Task: estimate the DFT-r2SCAN result for iron platinum [Pm$\bar{3}$m, #221] (remark: not the ground state; doubtful: it includes the strain energy of another functional's geometry).
Answer: ΔH$_{f}$ -0.2 eV atom⁻¹
When FePt (P4/mmm) is measured, the formation enthalpy is -0.2384 eV/atom (high-temperature direct synthesis calorimetry).

Q: What does DFT-PBEsol give for SnAlGe2 [Pmm2]?
A: The ΔH$_{f}$ is 0.2 eV atom⁻¹.

Q: What does PET-OMat-S (machine-learned potential) give for Mn$_{3}$Ni$_{3}$Sn$_{2}$ [P4mm, #99]?
A: The ΔH$_{f}$ is 0.0 eV atom⁻¹.

Task: estimate the SCAN result for ordered K$_{0.5}$Li$_{0.5}$TaO$_{3}$ [R3, #146] (remark: doubtful: it includes the strain energy of another functional's geometry).
Answer: ΔH$_{f}$ -2.9 eV atom⁻¹

Task: estimate the DFT-PBE result for ordered SrHf$_{0.5}$Ti$_{0.5}$O$_{3}$ [Fm$\bar{3}$m, #225] (remark: doubtful: it includes the strain energy of another functional's geometry).
Answer: ΔH$_{f}$ -3.2 eV atom⁻¹

Task: estimate the LAK result for YSc2AlN4 [I4/mmm] (remark: doubtful: it includes the strain energy of another functional's geometry).
Answer: ΔH$_{f}$ -1.7 eV atom⁻¹

Q: What does DFT-PBE give for chromium phosphide [P6$_{3}$/mmc, #194] (remark: doubtful)?
A: The ΔH$_{f}$ is -0.1 eV atom⁻¹.
As measured, CrP (Pnma) has a formation enthalpy of -124.2 kJ/mol (298.15 K, chemical vapour transport equilibria).

Q: What does SevenNet-l3i5 (machine-learned potential) give for MgNi2Si [P63/mmc]?
A: The ΔH$_{f}$ is -0.5 eV atom⁻¹.

Q: What does MS2 give for MnCuZnAl [P4mm, #99] (remark: doubtful: it includes the strain energy of another functional's geometry)?
A: The ΔH$_{f}$ is -0.2 eV atom⁻¹.

Q: What does PBE+D3(BJ) give for HfCSi2Te8 [P3m1]?
A: The ΔH$_{f}$ is 0.7 eV atom⁻¹.

Q: What does DFT-r2SCAN give for Pd5CuSn6 [P-3m1]?
A: The ΔH$_{f}$ is -0.4 eV atom⁻¹.

Q: What does PBE+U give for Ag2MnFeF7 [Imma]?
A: The ΔH$_{f}$ is -2.2 eV atom⁻¹.